formula, symmetry, case, measured, functional, result
trirutile-type NiTa2O6, -, -, -, DFT-r2SCAN, absorption edge at α = 10 μm⁻¹ 3.603 eV; reflectivity R(λ = 589 nm) 18.10 %; n(589 nm) 2.481; extinction coefficient at 589 nm 0.000; n(193 nm) 2.013; extinction coefficient at 193 nm 1.287
Ba3GeSe4, P4/mmm, using the Ba3GeS4 cell parameters, -, DFT-PBEsol, absorption edge at α = 10 μm⁻¹ 1.434 eV; reflectivity R(λ = 589 nm) 39.66 %; n(589 nm) 3.351; extinction coefficient at 589 nm 1.812; n(193 nm) 2.141; extinction coefficient at 193 nm 1.892
Ga2Al2NAs3, P-4m2, "+2.25% biaxial strain in the (001) plane, other dimensions held", -, DFT-HSE06, absorption edge at α = 10 μm⁻¹ 2.046 eV; reflectivity R(λ = 589 nm) 31.98 %; n(589 nm) 3.505; extinction coefficient at 589 nm 0.562; n(193 nm) 1.803; extinction coefficient at 193 nm 2.785
stannite Cu2ZnGeS4, I-42m, -, "Cu2ZnGeS4 (I-4): refractive index = 2.65 (at 886 nm, variable-angle spectroscopic ellipsometry)", revPBE0, absorption edge at α = 10 μm⁻¹ 3.164 eV; reflectivity R(λ = 589 nm) 21.25 %; n(589 nm) 2.710; extinction coefficient at 589 nm 0.000; n(193 nm) 2.727; extinction coefficient at 193 nm 1.596
Sr2HfPtO6, Fm-3m, at 5 GPa, -, DD-RSH-CAM, absorption edge at α = 10 μm⁻¹ 6.326 eV; reflectivity R(λ = 589 nm) 11.57 %; n(589 nm) 2.031; extinction coefficient at 589 nm 0.000; n(193 nm) 2.543; extinction coefficient at 193 nm 0.190
Sr2Ca2AsBiO, I4mm, "under biaxial strain of +3% in the (110) plane, other dimensions fixed", -, DFT-r2SCAN, absorption edge at α = 10 μm⁻¹ 2.250 eV; reflectivity R(λ = 589 nm) 30.16 %; n(589 nm) 3.405; n(193 nm) 1.235; extinction coefficient at 193 nm 1.678
Li3PO4, P-43m, -, "Li3PO4 (lithiophosphate, Pmn21): refractive index = 1.557 (at 589 nm, middle principal value)", DFT-r2SCAN, absorption edge at α = 10 μm⁻¹ 7.713 eV; reflectivity R(λ = 589 nm) 5.188 %; n(589 nm) 1.590; extinction coefficient at 589 nm 0.000; n(193 nm) 1.764; extinction coefficient at 193 nm 0.000
Ti4Co3IrAs4, P-43m, -, -, GW (G0W0 from HSE06), absorption edge at α = 10 μm⁻¹ 2.857 eV; reflectivity R(λ = 589 nm) 39.99 %; n(589 nm) 4.440; extinction coefficient at 589 nm 0.001; n(193 nm) 1.887; extinction coefficient at 193 nm 2.193
InSeBr, P3m1, -, -, r²SCAN+D3(BJ), absorption edge at α = 10 μm⁻¹ 2.863 eV; reflectivity R(λ = 589 nm) 21.76 %; n(589 nm) 2.749; extinction coefficient at 589 nm 0.012; n(193 nm) 2.066; extinction coefficient at 193 nm 2.024
CuNbO3, R-3, -, -, DFT-PBEsol, absorption edge at α = 10 μm⁻¹ 1.355 eV; reflectivity R(λ = 589 nm) 42.20 %; n(589 nm) 3.166; extinction coefficient at 589 nm 2.134; n(193 nm) 1.952; extinction coefficient at 193 nm 1.118
SiSSe, P2_1/c, -2% uniaxial deformation along [001], -, LC-ωPBE, absorption edge at α = 10 μm⁻¹ 9.230 eV; reflectivity R(λ = 589 nm) 9.241 %; n(589 nm) 1.873; extinction coefficient at 589 nm 0.000; n(193 nm) 2.072; extinction coefficient at 193 nm 0.000
BiCl3, Pmmn, -, -, rev-vdW-DF2, absorption edge at α = 10 μm⁻¹ 3.512 eV; reflectivity R(λ = 589 nm) 18.61 %; n(589 nm) 2.517; extinction coefficient at 589 nm 0.000; n(193 nm) 1.017; extinction coefficient at 193 nm 1.510
CaSn2Te3, P-3m1, -, -, DFT-r2SCAN, absorption edge at α = 10 μm⁻¹ 1.581 eV; reflectivity R(λ = 589 nm) 54.31 %; n(589 nm) 5.797; extinction coefficient at 589 nm 2.134; n(193 nm) 0.946; extinction coefficient at 193 nm 1.532
CaTeF6, C2/m, -, -, DFT-HSE06, absorption edge at α = 10 μm⁻¹ 5.841 eV; reflectivity R(λ = 589 nm) 4.395 %; n(589 nm) 1.530; extinction coefficient at 589 nm 0.000; n(193 nm) 2.050; extinction coefficient at 193 nm 1.780
SiC2N4, Pn-3m, (111) in-plane biaxial strain of +3.6%, -, DD-PBE0, absorption edge at α = 10 μm⁻¹ 7.559 eV; reflectivity R(λ = 589 nm) 4.514 %; n(589 nm) 1.540; extinction coefficient at 589 nm 0.000; n(193 nm) 1.825; extinction coefficient at 193 nm 0.000
Ag2GaBiGeO6, C2, -, -, mBEEF, absorption edge at α = 10 μm⁻¹ 3.080 eV; reflectivity R(λ = 589 nm) 16.17 %; n(589 nm) 2.345; extinction coefficient at 589 nm 0.000; n(193 nm) 1.825; extinction coefficient at 193 nm 1.364